Calculated properties

Within PBE+U, MnVO4 (space group Pmn21) (+6.75% shear strain between [100] and [001]) is found to have a largest on-site spin moment of 3.178 Bohr magnetons.

Within PET-OMat-S (machine-learned potential), SnGe<sub>7</sub>Si<sub>2</sub> (space group R3m, rhombohedral) is found to have a VRH shear modulus G of 39.91 GPa, a modulus of elasticity (Hill average) of 97.11 GPa, an elastic constant C<sub>11</sub> of 114.7 GPa, an elastic constant C<sub>12</sub> of 29.60 GPa, an elastic constant C<sub>13</sub> of 24.59 GPa and an elastic constant C<sub>33</sub> of 127.5 GPa.

Within DFT-PBEsol, Pd<sub>2</sub>BaPAs (space group P4mm, tetragonal) is found to have an enthalpy of formation of -0.80 eV/atom.

NiCo<sub>3</sub>Cs<sub>4</sub>F<sub>12</sub> (space group I4/mmm, tetragonal) was studied in PBE+U, where its a equals 8.540 Å and its lattice parameter c equals 8.556 Å.

Within r2SCAN+rVV10, Zn<sub>3</sub>GeO<sub>4</sub> (space group Cm, monoclinic) (under 3 GPa) is found to have a calculated direct band gap of 0.970 eV.

Within PET-OMAD-S (machine-learned potential), TaNb (space group P4/nmm) (-2% biaxial strain in the (001) plane) is found to have a strain energy E<sub>s</sub> of 6.470 meV/atom and an average in-plane stress (tensile positive) of -3.271 GPa.

Within mBJ, ZrAl<sub>2</sub>PbO<sub>6</sub> (space group I-42m, tetragonal) is found to have an electron effective mass of 1.15 m_e.

Within GFN1-xTB (tight binding), CuAu-ordered Ga<sub>2</sub>PAs is found to have a V/N of 23.2 Å3/atom.

Within SevenNet-0 (machine-learned potential), Zn<sub>5</sub>Ca (space group P6/mmm, hexagonal) is found to have a V/N of 17.9 Å3/atom.

Within DFT-PBEsol, CrPdO<sub>2</sub> (space group R-3m, rhombohedral) (remark: not the ground state) is found to have an average Fermi velocity of 2.769 10⁵ m/s and a largest on-site spin moment of 2.607 Bohr magnetons. When it is measured, the ordered moment is 2.2 μB (delafossite, single crystal, for Cr, 2 K, single-crystal neutron diffraction).

Within DFT-PBEsol, Ti<sub>3</sub>ScC<sub>4</sub> (space group Cmmm, orthorhombic) is found to have a distance from Sc to its farthest first-shell neighbor of 2.236 Å.

Within revPBE, a two-dimensional (2D) nanosheet of VSSe is found to have a total magnetic moment per atom of 0.30 Bohr magnetons per atom.

FeMnAs (space group P4/nmm, tetragonal) was studied in PET-OMat-S (machine-learned potential), where its enthalpy of formation equals -0.17 eV/atom.

InAl2N3 (space group Cmc21) was studied in DFT-PBEsol, where its density equals 4.895 g/cm³, its average nearest-neighbor distance ⟨d<sub>NN</sub>⟩ equals 1.940 Å, its a equals 9.766 Å, its b-axis length equals 5.616 Å, its lattice parameter c equals 5.215 Å and its ⟨d⟩ from the In site to its 4 NNs equals 2.160 Å.

ReMo<sub>2</sub>TiS<sub>8</sub> (space group P3m1, trigonal) was studied in RPBE (remark: doubtful: it includes the strain energy of another functional's geometry), where its enthalpy of formation equals -0.66 eV/atom.

Sn<sub>2</sub>Mn (space group I4/mcm, tetragonal) was studied in DFT-PBEsol, where its V/N equals 18.7 Å3/atom. Measurements on Sn2Mn (I4/mcm) find a volume of 19.94 Å³/atom (157 K, diffraction).

Within DFT-PBE, a two-dimensional (2D) nanosheet of Bi<sub>2</sub>Te<sub>3</sub> is found to have an EA of 4.48 eV.

PF<sub>5</sub> (space group I4/m, tetragonal) was studied in HSE06@PBE, where its calculated band gap equals 8.56 eV.

Within optB88-vdW, InGaS2 (space group P63mc) is found to have a lowest q = 0 optical phonon frequency ν<sub>opt</sub> (minus sign if imaginary) of -84.88 1/cm.

Al<sub>5</sub>Co<sub>2</sub> (space group P6<sub>3</sub>/mmc, hexagonal) ((0001)-plane biaxial strain: +2.4%) was studied in DFT-PBEsol, where its a equals 7.792 Å, its lattice parameter c equals 7.437 Å, its density equals 4.293 g/cm³, its average nearest-neighbor distance ⟨d<sub>NN</sub>⟩ equals 2.404 Å, its distance from aluminum to the closest atom in its first coordination shell equals 2.355 Å and its distance from Al to its farthest first-shell neighbor equals 3.164 Å. Measurements on unstrained Al5Co2 (P63/mmc) find a density of 4.329 g/cm³ (X-ray). Measurements on unstrained Al5Co2 (hexagonal, P63/mmc) find a = 7.671, c = 7.62 Å.

Within rev-vdW-DF2, Mo<sub>2</sub>W<sub>2</sub>Se<sub>3</sub>Te<sub>5</sub> (space group P3m1, trigonal) is found to have a directionally averaged hole effective mass (harmonic mean) of 0.733 m_e.

VNiCuF<sub>6</sub> (space group P4<sub>2</sub>nm, tetragonal) was studied in PBE+U, where its largest on-site spin moment equals 2.200 Bohr magnetons.

Tl2TeCl6 (space group Fm-3m) (-1% uniaxial strain along [001]) was studied in DFT (LDA), where its lowest q = 0 optical phonon frequency ν<sub>opt</sub> (minus sign if imaginary) equals -46.59 1/cm.

antifluorite Mg2Sn (space group Fm-3m) was studied in DFT (LDA), where its V/N equals 25.1 Å3/atom. When it is measured, the volume is 25.73 Å³/atom (diffraction).

Within r2SCAN+rVV10, CuGaAl (space group Fmmm) (remark: doubtful: it includes the strain energy of another functional's geometry) is found to have an enthalpy of formation of -0.08 eV/atom.

AlAg<sub>3</sub> (space group Fm-3m, cubic) was studied in DFT (LDA), where its density of states within about 0.2 eV of the Fermi energy equals 0.254 states/eV per atom, its average Fermi velocity equals 13.72 10⁵ m/s, its elastic constant C<sub>11</sub> equals 130.8 GPa, its elastic constant C<sub>12</sub> equals 133.7 GPa and its elastic constant C<sub>44</sub> equals 61.66 GPa.

Within MACE-MPA-0 (machine-learned potential), Ru<sub>3</sub>CoGe<sub>2</sub>Si<sub>2</sub> (space group Pm, monoclinic) is found to have a lowest q = 0 optical phonon frequency ν<sub>opt</sub> (minus sign if imaginary) of 106.3 1/cm.

Within DFT-PBEsol, SnHf<sub>3</sub>C<sub>2</sub> (space group P-3m1, trigonal) is found to have a density of states within about 0.4 eV of the Fermi energy of 0.732 states/eV per atom.

HfLi<sub>5</sub>NAs<sub>2</sub> (space group P4/mmm, tetragonal) was studied in DFT (r2SCAN), where its density of states within about 0.2 eV of the Fermi energy equals 0.074 states/eV per atom, its VRH shear modulus G equals 50.90 GPa, its modulus of elasticity (Hill average) equals 122.3 GPa, its elastic constant C<sub>11</sub> equals 131.7 GPa, its elastic constant C<sub>12</sub> equals 32.61 GPa and its elastic constant C<sub>13</sub> equals 17.66 GPa.

GaInPSb (space group R3m, rhombohedral) was studied in PBE+D3(BJ), where its V/N equals 27.4 Å3/atom.

NbTa<sub>5</sub> (space group P2/m, monoclinic) was studied in SevenNet-0 (machine-learned potential), where its V/N equals 18.3 Å3/atom.

Within DFT-PBEsol, WTi<sub>2</sub>Si<sub>2</sub>Ge<sub>4</sub> (space group C2, monoclinic) (uniaxially strained by +2.4% along [010], zero transverse strain) is found to have a density of states within about 0.2 eV of the Fermi energy of 0.313 states/eV per atom, a strain energy E<sub>s</sub> of 7.514 meV/atom and a stress along the uniaxial loading direction (positive for tension) of 6.725 GPa.